DFT results

Formula	Space group	Case	expt.	Functional	Remark	Result
CdNa2I4	Cmmm, no. 65	-	-	DFT-HSE06	-	calculated smallest direct gap 3.472 eV
Si3Ge2Sn	Imm2, no. 44	-	-	DFT-HSE06	-	calculated smallest direct gap 0.849 eV
Rb2KAu3Bi2	R-3m	at 3 GPa	-	HSE12s	-	calculated smallest direct gap 1.456 eV
In2Sc2YN5	Imm2, no. 44	-	-	DFT-HSE06	-	calculated smallest direct gap 2.387 eV
NaAg2InCl6	R3	-3% biaxial strain in the (0001) plane	-	DFT-HSE06	-	calculated smallest direct gap 3.264 eV
SnMg3SrN4	Cm, no. 8	+2.25% (001) biaxial strain	-	evGW@r²SCAN	-	calculated smallest direct gap 2.460 eV
Tl2Li3Br5	C2/m, no. 12	+0.5% (001) biaxial strain	-	DD-r²SCANH+SOC	-	calculated smallest direct gap 5.047 eV
Cd5S3Te2	I-4m2	-0.75% uniaxial strain along [001]	-	DFT-HSE06	-	calculated smallest direct gap 1.351 eV; energy relative to the unstrained cell 0.126 meV/atom; uniaxial stress, positive in tension -0.183 GPa
Sr2ZnO2Br2	C2/m	+1% biaxial strain in the (100) plane	-	DFT (LDA)	-	calculated smallest direct gap 3.778 eV
ordered MgS0.6Te0.4	I-4m2, no. 119	-	-	DFT-r2SCAN	-	calculated smallest direct gap 2.670 eV
ordered Mg0.4Cd0.4Zn0.2Te	R3m, no. 160	+1.12% shear deformation between [0001] and [1-100]	-	HSE12	-	calculated smallest direct gap 2.316 eV
chalcopyrite cadmium germanium diphosphide	-	-	band gap = 1.72 eV	DFT-HSE06	-	calculated smallest direct gap 1.668 eV
CaGeP2	I-42d	-	-	GW (G0W0 from r²SCAN)	-	calculated smallest direct gap 2.364 eV
NaKCsSb	P-3m1, no. 164	-	-	DD-r²SCANH	-	calculated smallest direct gap 1.420 eV
RbK3Na4S4	I4mm	+1.8% shear strain between [100] and [001]	-	TASK	-	calculated smallest direct gap 5.491 eV
ordered Mg0.25Cd0.5Hg0.25Se	I-42m, no. 121	-	-	DD-r²SCANH	-	calculated smallest direct gap 1.903 eV
Li2MgZnH6	R3	at 6 GPa	-	DFT-PBEsol	-	calculated smallest direct gap 2.905 eV
InIrFeHf	F-43m, no. 216	-	-	DFT-HSE06	doubtful	calculated smallest direct gap 0.837 eV
Mo3S5Te	Cm, no. 8	-	-	GFN1-xTB (tight binding)	doubtful: it relaxed to a cell whose proportions differ from the given one's by over 8%	calculated smallest direct gap 1.009 eV
LiVF6	Fm-3m	-	-	DFT-HSE06	-	calculated smallest direct gap 5.034 eV
ordered Ga0.5Al0.5P0.5As0.5	R3m, no. 160	-	-	AM05	-	calculated smallest direct gap 1.304 eV
half-Heusler SnIrNb	-	+1.6% (001) biaxial strain, out-of-plane dimension fixed	-	WC	-	calculated smallest direct gap 0.972 eV
yttrium orthoniobate	C2/m, no. 12	-	YNbO4 (monoclinic fergusonite, C2/c): band gap = 4.55 eV (powder, UV-vis diffuse reflectance)	DFT-PBEsol	-	calculated smallest direct gap 3.879 eV
C5Sb4	R3c, no. 161	-	-	r²SCAN50	-	calculated smallest direct gap 1.720 eV